First-principles data

Hf4ZrCN4 in Imm2 / DFT (PBEsol) / density of states within about 0.2 eV of the Fermi level 0.281 states/eV per atom
Co7Pd3 in P3m1, no. 156 / PET-OMat-S (machine-learned potential) / elastic constant C44 67.02 GPa
In3PAs2 in P3m1, no. 156 / r²SCANh / calculated smallest direct gap 0.837 eV; vs observed: In3PAs2 (alloy, F-43m): band gap 0.7 eV (0 K, transmission edge and photoluminescence)
Lu2MnAlO6 in P4/mmm / DFT-LDA / spin polarisation near the Fermi level -83.89 %
alpha-Si3N4 in P31c / r2SCAN meta-GGA (remark: doubtful) / hole mass (harmonic mean over directions) 1.388 m_e
Ag2In3 in C2/m, at 0.5 GPa / DFT (PBEsol) / volume 21 Å³/atom
ScCd4 in I4/m, no. 87, uniaxial [001] strain of -1% / AM05 / calculated band gap 0.0 eV
LiCl (lithium chloride) in Fm-3m, no. 225, constrained to the LiBr lattice / GW (G0W0 from PBE) / calculated band gap 8.1 eV; vs observed: unstrained LiCl (rock salt, Fm-3m): band gap 9.4 eV (mostly low-temperature values)